Q: What does TASK give for the (110) surface of Ba2SeTe (P4/mmm) (10.1 Å film)?
A: The ionization potential is 4.36 eV.

Task: estimate the rVV10 result for a sheet of LuH2Br (R-3m) (1 layer).
Answer: enthalpy of formation -1.12 eV/atom

Task: estimate the HSE06 hybrid DFT result for a neutral Mo vacancy (next to 4 Mo and 12 V) in HfV8Mo3 (P3m1) (36-atom cell, from the pure elements) (remark: doubtful: it includes the strain energy of another functional's geometry).
Answer: formation enthalpy 6.18 eV

Q: What does HSE06 hybrid DFT give for Ti3Cu2O (001) (P4_132, #213) (10.0 Å film)?
A: The near-Fermi-level density of states (DOS, window half-width ≈ 0.2 eV) is 0.570 states/eV per atom.

Task: estimate the HSE06 hybrid DFT result for TlGaO2 (Ima2, #46).
Answer: enthalpy of formation -1.43 eV/atom

Q: What does GGA-PBEsol give for NbW (P4/nmm, #129)?
A: The near-Fermi-level density of states (DOS, window half-width ≈ 0.2 eV) is 0.588 states/eV per atom.

Q: What does r2SCAN meta-GGA give for substitutional Au on the Pd site (site 2 of 4) in NbPd9Al2 (P4/mmm, #123) (1 in 36) (remark: doubtful)?
A: The near-Fermi-level density of states (DOS, window half-width ≈ 0.4 eV) is 0.370 states/eV per atom.

Task: estimate the r2SCAN+SOC result for Ca2CdAs2 (Cmc2_1, #36) (remark: doubtful: it includes the strain energy of another functional's geometry).
Answer: enthalpy of formation -1.12 eV/atom

Task: estimate the r2SCAN meta-GGA result for La6AgGa (100) (I4/mmm, #139) (13.3 Å film).
Answer: calculated E_g 0.00 eV

Task: estimate the HSE06 hybrid DFT result for substitutional In on the Sn site in Ba3LaSn2O9 (P-3m1, #164) (1 in 4).
Answer: near-Fermi-level density of states (DOS, window half-width ≈ 0.4 eV) 0.484 states/eV per atom

Task: estimate the HSE06 hybrid DFT result for the (001) surface of Ni8SnAs2 (P-1) (12.0 Å film).
Answer: calculated E_g 0.00 eV

Q: What does HSE06 hybrid DFT give for BiTeS2O (P4/nmm, #129)?
A: The calculated E_g is 0.00 eV.

Q: What does PET-OMat-S (machine-learned potential) give for IrNiCuAl (F-43m, #216)?
A: The lowest optical-branch frequency at the BZ center (negative for an imaginary mode) is 159.9 cm^-1.

Task: estimate the r2SCAN meta-GGA result for a neutral Ge-site vacancy in NaGeCl3 (R3c, #161) (30-atom cell, from the pure elements).
Answer: formation enthalpy 1.05 eV

Q: What does GGA-PBEsol give for In2GaNSb2 (11-20) (P3m1, #156) (10.3 Å film)?
A: The specific surface energy is 0.17 J/m^2.

Q: What does LAK give for Cd substituting for Al in C15 ScAl2 (Fd-3m) (1 in 16)?
A: The near-Fermi-level density of states (DOS, window half-width ≈ 0.4 eV) is 0.519 states/eV per atom.

Task: estimate the r2SCAN meta-GGA result for LiBiF4 (101) (I4_1/a, #88) (9.6 Å film).
Answer: electron affinity 1.59 eV

Task: estimate the GGA-PBEsol result for MnRuCoGa (F-43m, #216).
Answer: elastic tensor component C12 215.8 GPa, elastic tensor component C44 145.9 GPa, maximum spin magnetic moment on a single atom 2.602 μ_B and Voigt-Reuss-Hill Poisson ratio ν_VRH 0.360

Task: estimate the GGA-PBEsol result for substitutional As on the N site (next to 4 Ta) in ZrTa2N4 (Cmcm, #63) (12.5% As).
Answer: near-Fermi-level density of states (DOS, window half-width ≈ 0.4 eV) 0.232 states/eV per atom

Q: What does GGA-PBEsol give for CuIn2Sn2 (C2/c, #15)?
A: The a-axis lattice constant is 6.402 angstrom, the b is 11.50 angstrom and the unit cell dimension c is 6.218 angstrom.

Q: What does GGA-PBEsol give for a neutral Ne interstitial in CsKNa2Te2 (P4mm) (24-atom cell)?
A: The calculated largest eigenvalue gap in the neighborhood of the Fermi level is 1.898 eV and the calculated electronic gap between occupied and empty levels is 1.898 eV.

Task: estimate the r2SCAN+D3(BJ)-ATM result for LaS2 (Pnma).
Answer: volume per atom 23.0 Å³/atom
Experimentally, it has a volume of 22.93 Å³/atom (diffraction).

Task: estimate the DFT-LDA result for ZrTaC2 (101) (P4/nmm, #129) (9.1 Å film) (remark: doubtful: it includes the strain energy of another functional's geometry).
Answer: specific surface energy 4.05 J/m^2

Q: What does PET-OMat-S (machine-learned potential) give for BaRhCu2 (11-20) (R3m, #160) (6.4 Å film)?
A: The specific surface energy is 0.88 J/m^2.